Sn₂CuAu (R3, #146), Ag dopant on an Au site (site 1 of 3), substitution level 1/6
functional: PBEsol
cell length a: 7.356 Å
length of lattice vector c: 15.71 Å
mean dopant–neighbour distance over the 8 closest atoms: 2.774 Å
volume change per atom: -0.056 %

WAl5 (P6322), (10-10) surface, 8.5 Å film
functional: revPBE
remark: doubtful: it includes the strain energy of another functional's geometry
surface formation energy: 2.03 J/m^2

GaRu₂P (P2₁, #4), (100) facet, 4.8-Å-thick slab
functional: PET-MAD-S 1.6 (machine-learned potential)
surface formation energy: 1.73 J/m^2

MgZnF4 (Cmmm), (100) surface, 6.7 Å film
functional: PBE
surface formation energy: 0.41 J/m^2

MoS₂, atomically thin sheet
functional: HSE03
theoretical width of the largest electronic gap close to E_F: 2.136 eV
theoretical E_LUMO − E_HOMO: 2.136 eV

LiBC₅ (Amm2, #38)
functional: SCAN
remark: doubtful: it includes the strain energy of another functional's geometry
E_form: -0.23 eV per atom

PAsO₄ (Pnma, #62)
functional: GLLB-SC
m_e*: 1.28 m_e

Ag, (111) facet, 9.6-Å-thick slab
functional: PBE
remark: doubtful
surface formation energy: 0.71 J/m^2
expt.: Ag (Fm-3m): mean surface energy = 1.14 J/m² (crystal-vapour)

B₆P₅As (Cm, #8), neutral As-on-P antisite (site 5 of 5), periodic cell with 36 atoms
functional: LDA
theoretical width of the largest electronic gap close to E_F: 1.171 eV
theoretical E_LUMO − E_HOMO: 1.171 eV

ordered GaTe₀.₅Se₀.₅, atomically thin sheet
functional: PBEsol
remark: doubtful
conduction band minimum below the vacuum level: 3.83 eV

In2AlP2As (Cm), (010) surface, 10.3 Å film
functional: SevenNet-l3i5+D3(BJ) (machine-learned potential)
surface formation energy: 0.84 J/m^2

cuprite-type Ag₂O, (111) facet, 5.4-Å-thick slab
functional: PBE+D4
theoretical smallest direct gap: 0.711 eV
expt.: bulk Ag2O (Pn-3m): band gap = 1.4 eV

ordered Mg₀.₇₅Zn₀.₂₅I₂ (P3̄m1, #164)
functional: rev-vdW-DF2
compression modulus: 18 GPa

zinc blende GaN (F4̄3m, #216)
functional: r2SCAN+D4
shear modulus (VRH average): 111.3 GPa
polycrystalline Young's modulus (Hill): 281.2 GPa
stiffness matrix element C11: 280.5 GPa
stiffness matrix element C12: 157.2 GPa
stiffness matrix element C44: 165.1 GPa
ν (Hill average): 0.264
expt.: C11 = 285 GPa (4.7 K, picosecond acoustics); GaN (F-43m): Young's modulus = 293 GPa (film, Berkovich nanoindentation), C12 = 149 GPa (film, 515 nm, 295 K, surface Brillouin scattering), C44 = 157.7 GPa (film, 515 nm, 295 K, surface Brillouin scattering); GaN (P63mc): shear modulus = 120 GPa (isotropic average), Poisson's ratio = 0.183 (298 K)

wurtzite GaSb (P6₃mc, #186)
functional: PET-OMAD-S (machine-learned potential)
V/N: 28.5 Å³ per atom

ZnS (Cm, #8)
functional: PBEsol
cell length a: 6.557 Å
b: 3.785 Å
length of lattice vector c: 15.64 Å

ordered In₀.₅Ga₀.₂₅Al₀.₂₅As (I4̄, #82), Sn dopant on an Al site, substitution level 1/4
functional: PBE+D3(BJ)
remark: doubtful: the cell isn't fully relaxed
theoretical E_LUMO − E_HOMO: 0.000 eV

Ni3In2S2 (R-3m), Al substituting for In (6-fold site), 1 in 8
functional: r2SCAN
DOS near E_F (about ±0.4 eV): 0.417 states/eV per atom

Na5Li3HfO6 (R3)
functional: WC
remark: doubtful: it includes the strain energy of another functional's geometry
mixing enthalpy with respect to R3̄ Li₈HfO₆ and R3̄ Na₈HfO₆: 9.392 meV per atom

ordered Mg₀.₂₅Cd₀.₂₅Zn₀.₅S (P3m1, #156)
functional: PBE+D3(BJ)
orientationally averaged effective hole mass (harmonic average): 0.526 m_e

Nb4CN2 (I-4m2)
functional: PET-OMat-S (machine-learned potential)
E_form: -0.82 eV per atom

Hg₂Na (P6/mmm, #191), (101̄0) facet, 13.5-Å-thick slab
functional: PBE
vacuum work function: 3.80 eV

NiB (Cmcm, #63), neutral missing Ni atom, in the boron-rich limit, using a cell of 24 atoms
functional: r2SCAN
remark: doubtful: it includes the strain energy of another functional's geometry
defect formation energy: 1.34 eV

ordered Sn₀.₅Ge₀.₅Sb₂Te₄ (Cm, #8)
functional: PET-OMat-S+D3(BJ) (machine-learned potential)
shear modulus (VRH average): 18.02 GPa
polycrystalline Young's modulus (Hill): 47.06 GPa